Calculated properties

GaFe6As in P-6m2, No. 187, spins alternating (0001) planes by SCAN -> near-Fermi-level density of states (DOS, window half-width ≈ 0.2 eV) 0.777 states/eV per atom, near-EF spin polarization -15.38 %, largest single-site spin moment (m_max) 2.628 μ_B
Si3N2O3 in Cmc21, No. 36 by SCAN (remark: doubtful: it includes the strain energy of another functional's geometry) -> formation energy -1.9 eV per atom
SnGe3 in P-4m2 by PBE (remark: doubtful) -> near-Fermi-level density of states (DOS, window half-width ≈ 0.2 eV) 0.050 states/eV per atom
SnSi2 in I-4m2, No. 119, +1.6% biaxial strain in the (110) plane by HSE06 -> computed VBM–CBM gap 0.8 eV
AuScGe in F-43m, No. 216 by PET-OMat-S (machine-learned potential) -> average volume per atom 21 Å3/atom [experimental value: AuScGe (P63mc): volume 18.34 Å³/atom (diffraction)]
HgMgSe2 in P3m1, No. 156 by WC -> C33 68.96 GPa, C44 10.45 GPa, Voigt-Reuss-Hill Poisson ratio ν_VRH 0.385, longitudinal wave velocity of the polycrystalline aggregate 3.388 km s⁻¹, speed of sound (shear waves, polycrystal) 1.466 km s⁻¹, ΘD (elastic) 161.8 K
AuScTe2 in P4/mmm by LDA (remark: doubtful: it includes the strain energy of another functional's geometry) -> formation energy -0.5 eV per atom
VTaO5 in P2/m, No. 10 by HSEsol -> computed minimum vertical band gap 2.344 eV
B2 TiRu in Pm-3m, +3% uniaxial strain along [001] by PBE -> computed VBM–CBM gap 0.0 eV [experimental value: unstrained TiRu (B2, Pm-3m): band gap 0 eV (a metal, no gap)]
Be2TeSe in P-4m2, No. 115 by HSE06@PBE -> computed VBM–CBM gap 2.6 eV
Hf2CaBaO6 in Pmm2, No. 25 by PBE0 -> computed VBM–CBM gap 6.1 eV
In2NSb in P3m1, No. 156 by PBEsol -> average volume per atom 23 Å3/atom
zinc-blende InP in F-43m, No. 216 by PBE -> Voigt-Reuss-Hill Poisson ratio ν_VRH 0.276, theoretical Vickers hardness (Hv, empirical model) 4.731 GPa, longitudinal wave velocity of the polycrystalline aggregate 4.704 km s⁻¹, speed of sound (shear waves, polycrystal) 2.615 km s⁻¹, ΘD (elastic) 291.1 K [experimental value: Poisson's ratio 0.36, microindentation hardness 435 kgf/mm², longitudinal speed of sound 4.99 km/s, transverse speed of sound 3.103 km/s (zincblende, 300 K, one of two shear modes), Debye temperature 412 K (sphalerite, 140 K, calorimetric, from heat capacity at the stated temperature)]
LiTaO3 in R-3c by r2SCAN -> computed minimum vertical band gap 3.837 eV [experimental value: LiTaO3 (R3c): smallest direct gap 4.9 eV (298 K)]
BSb, two-dimensional crystal by PBE+D3(BJ) (remark: without LO-TO splitting) -> highest optical phonon frequency at Γ 711 cm-1
Al2PAs in R3m, No. 160, +1% uniaxial strain along [0001] by GW (G0W0 from PBE) -> computed VBM–CBM gap 2.0 eV